Calculated properties

- Ta-Ru-Ni compound Ta₂Ru₃Ni₃ (space group Pmmm, #47): LAK electronic density of states near the Fermi level (within about 0.2 eV) 0.823 states/eV per atom
- 3R-WS2 (space group R3m), -3% biaxial strain in the (0001) plane: LDA cell volume per atom 16.2 Å^3/atom; vs experiment: unstrained WS2 (R3m): volume = 17.74 Å³/atom (diffraction)
- lithium gallium oxide (LiGaO₂) (space group P4/mmm, #123), -0.8% uniaxial strain along [001]: GW (G0W0 from PBEsol) calculated band gap 3.73 eV; vs experiment: unstrained LiGaO2 (Pna21): band gap = 5.2 eV
- Ge8SSe7 (space group Pm): LDA me* 0.18 mₑ
- T1-phase NaNbO₃: PBE calculated band gap 1.86 eV; vs experiment: NaNbO3 (Pbcm): band gap = 3.78 eV (295 K, spectroscopic ellipsometry)
- rhombohedral KNbO3 (space group R3m), -1.6% uniaxial strain along [11-20]: PBE cell volume per atom 13.4 Å^3/atom; vs experiment: unstrained KNbO3 (P4mm): volume = 12.98 Å³/atom (diffraction)
- PdAu3 (space group C2/m), +1.6% biaxial strain in the (100) plane: PBE (remark: doubtful) E_strained − E_unstrained 3.924 meV per atom
- BaI2 (space group P-62m): PET-OMAD-S (machine-learned potential) cell volume per atom 40.2 Å^3/atom; vs experiment: BaI2 (Pnma): volume = 42.18 Å³/atom (diffraction)
- Ge2 Si2 Ti1 V1 (space group F222, #22), -0.8% uniaxial strain along [100]: PBE d_max from Si to its first coordination shell 2.819 Å, mean transverse normal strain 0.131 %
- hafnium molybdenum oxide (HfMoO₅) (space group I4mm, #107): PBE cell volume per atom 19.2 Å^3/atom
- zirconium nitride (ZrN) (space group P6₃/mmc, #194), -2% uniaxial strain along [1-100]: PBE lowest optical phonon frequency at Γ (imaginary shown as negative) 169.3 cm⁻¹
- In4 S3 Te3 (space group Cm, #8): PBE+D3 (remark: doubtful: the gap is so narrow that the bands may be crossed or inverted) calculated minimum direct band gap 0.292 eV
- I6 Pb1 Si1 (space group C2, #5): PBE+D3(BJ) formation enthalpy -0.63 eV/atom
- Mo2 S1 Se3 (space group P-6m2, #187): PBE+D3(BJ) harmonic average of the effective mass of holes over crystal directions 1.099 mₑ
- Pd3Fe (space group Pm-3m), on the lattice of Ni3Fe: LDA electronic density of states near the Fermi level (within about 0.2 eV) 1.067 states/eV per atom, avg. Fermi velocity vF 3.072 10⁵ m/s, electron spin polarization in an energy window around EF -47.84 %, largest atomic spin magnetic moment 2.708 μ_B; vs experiment: unstrained Pd3Fe (Cu3Au type, Pm-3m): ordered moment = 2.7 μB (for Fe)
- hafnium titanium oxide (HfTiO₄) (space group P2₁/c, #14), -2% uniaxial strain along [100]: optB88-vdW calculated band gap 2.19 eV; vs experiment: HfTiO4 (orthorhombic, Pbcn): optical gap = 3.42 eV (film, annealed, indirect allowed transition, XPS Hf:Ti 0.38:0.62, optical absorption)